Computed values

Compound  Symmetry  Case  Method  Remark  Result  experiment
MgIn2Po4  I-42m  (101) surface, 5.7 Å film  HSE06 hybrid DFT  -  mean nearest-neighbour distance 2.874 Å; slab thickness d between the centres of the outermost atoms 4.212 Å; smallest interatomic separation 2.848 Å  -
KLaS2 (potassium lanthanum sulfide)  R-3m  -  CHGNet 0.3.0 (machine-learned potential)  -  mean atomic volume 29.5 Å³/atom  volume 28.79 Å³/atom (300 K, diffraction)
Hf4Co7Ge6  Im-3m  Zr substituting for Hf, 1 in 8  r2SCAN meta-GGA  -  average DOS within approximately ±0.4 eV of the Fermi level 0.493 states/eV per atom  -
Al2SrH2(11-20) slab  P-3m1  9.0 Å slab  vdW-DF2  doubtful: it includes the strain energy of another functional's geometry  surface energy σ 0.98 J/m2  -
CrK3H6(110) slab  Fm-3m  8.9 Å slab  DFT (PBEsol)  -  theoretical energy gap 1.51 eV  -
Sn3ZnAu3  R-3  -  r2SCAN meta-GGA  -  ΔE_f -0.04 eV per atom  -
HfYP2  R-3m  -  r²SCAN+SOC  -  average DOS within approximately ±0.2 eV of the Fermi level 0.340 states/eV per atom; mean carrier speed at the Fermi energy 7.087 10⁵ m/s  -
Al2CuNiIr2Zr2  P-4m2  -  HSE06 hybrid DFT  -  bulk modulus K 185 GPa  -
Ti3Mo3Ge2Si  P-62m  (10-10) surface, 6.0 Å film  HSE06 hybrid DFT  doubtful: it includes the strain energy of another functional's geometry  surface energy σ 2.30 J/m2  -
Ra2GeO4(001) slab  I4/mmm  6.7 Å slab  PET-MAD-S 1.6 (machine-learned potential)  -  surface energy σ 0.26 J/m2  -
AlInSe3  Cmc2_1  -  r²SCAN+D3(BJ)  -  isotropic shear modulus μ (Hill approximation) 16.04 GPa; Hill Young's modulus E_H 41.70 GPa; ν_H 0.300  -
Sn5Cu4Au2Pd  P3m1  point defect Sn_Cu^0 (site 1 of 4), 36-atom supercell, referenced to the pure elements  r²SCAN+SOC  doubtful: it includes the strain energy of another functional's geometry  E_f 1.11 eV  -
Zr2Ti2Te3Se4S  Pm  -  r²SCAN+rVV10  doubtful: it includes the strain energy of another functional's geometry  energy relative to the composition-weighted average of ZrTiSe2S2 and ZrTiTe2Se2 in their P2/m forms 11.29 meV atom⁻¹  -
TiHf6C5N2  Cm  point defect V_Hf^0 (site 6 of 6), supercell of 42 atoms  r2SCAN meta-GGA  -  average DOS within approximately ±0.4 eV of the Fermi level 0.155 states/eV per atom  -
SnAu6Ag2  Immm  -  r2SCAN meta-GGA  -  ρ 15.46 g/cm^3; mean nearest-neighbour distance 2.896 Å; average nearest-neighbor distance around Ag (CN = 12) 2.935 Å; average nearest-neighbor distance around Au (CN = 12) 2.948 Å  -
Y4CaSrS8  R3m  point defect Sr_Y^0 (6-fold site), 28-atom supercell, referenced to the pure elements  r²SCAN+rVV10  -  E_f 2.83 eV  -